| crystal | space group | case | method | average volume per atom [Å3/atom] | measured |
|---|---|---|---|---|---|
| InO3Sc | R3c | - | vdW-DF-cx | 12.4 | - |
| CNbZr | P3m1 | (3+3) SL | r2SCAN | 15.6 | - |
| CGaZr3 | Cmcm | - | SevenNet-0 (machine-learned potential) | 18.0 | - |
| Ir3Ru3V2 | R-3m | (1+1) SL | SOGGA | 13.3 | - |
| NbSSe | R3m | (2+2) SL | r2SCAN+D3(BJ) | 20.7 | - |
| GeO4Ti | P21 | (4+4) SL | PBEsol | 17.7 | - |
| F2RbTl | Amm2 | (3+3) SL | r2SCAN+rVV10 | 21.4 | - |
| zirconium dioxide (ZrO2) | Pnma | - | MACE-MPA-0 (machine-learned potential) | 15.3 | ZrO2 (P21/c): volume 11.70 Å³/atom (diffraction) |